Simulation summary

NaPbCl3 in R-3 by r²SCAN+rVV10 → V/N 28.2 Å³ per atom
Mg2In3Te5 in Immm, #71 by r²SCAN+rVV10 → V/N 28.4 Å³ per atom
YOBr in R-3m by vdW-DF3-opt2 → V/N 20.8 Å³ per atom
LaCo3Ni2 in P6/mmm, #191 by r²SCAN → V/N 14.3 Å³ per atom
Pb7O4(BO3)Br3 in C2/c, #15 by r²SCAN → V/N 21.8 Å³ per atom; vs experiment: volume = 21.17 Å³/atom (293 K, diffraction)
Rb4Hg3Sn3F18 in C2/m, #12 by r²SCAN+rVV10 → V/N 16.9 Å³ per atom
Ca2NiCu3Si4 in P-4m2, #115 by r²SCAN → V/N 15.8 Å³ per atom
Y2ReRu3 in P63/mmc, #194 by r²SCAN → V/N 17.8 Å³ per atom
LiPtTe in F-43m, #216 by r²SCAN → V/N 19.5 Å³ per atom
K3AgTi2O6 in Amm2 by r²SCAN → V/N 15.2 Å³ per atom
K2MgPd2 in P4/nmm by r²SCAN → V/N 37.4 Å³ per atom
Li2HgSn in Fm-3m, #225 by r²SCAN+rVV10 → V/N 18.2 Å³ per atom